Simulation summary

Formula; Space group; System; Method; Result; expt.
Ti2CoCuSn2; P3m1; -; PET-OMat-S (machine-learned potential); "G_VRH 43.02 GPa; VRH Young's modulus 113.5 GPa; C11 191.8 GPa; C12 107.7 GPa; C13 81.36 GPa; C33 99.08 GPa"; -
alpha-Ga4GeO8; -; (010) in-plane biaxial strain of -1%; DFT-PBEsol; "a-axis lattice constant 12.12 Å; b-axis length 3.035 Å; unit-cell edge length c 9.315 Å; crystal density 5.669 g/cm^3; avg. NN distance rNN 1.849 Å; minimum first-shell coordination distance d_min of Ga 1.823 Å"; Ga4GeO8 (C2/m): a = 12.169, b = 3.005, c = 9.414 Å (diffraction, on the paper's own axes)
Al4N3P; P3m1; -; DFT-PBEsol; "average DOS within approximately ±0.2 eV of the Fermi level 0.064 states/eV per atom; G_VRH 71.83 GPa; VRH Young's modulus 186.0 GPa; C11 249.5 GPa; C12 97.27 GPa; C13 97.95 GPa"; -
W4S5Te3; P3m1; +2% uniaxial strain along [1-100], other dimensions held; PBE+D3(BJ); "strain-induced change in total energy 4.230 meV per atom; tension-positive uniaxial stress 3.730 GPa"; -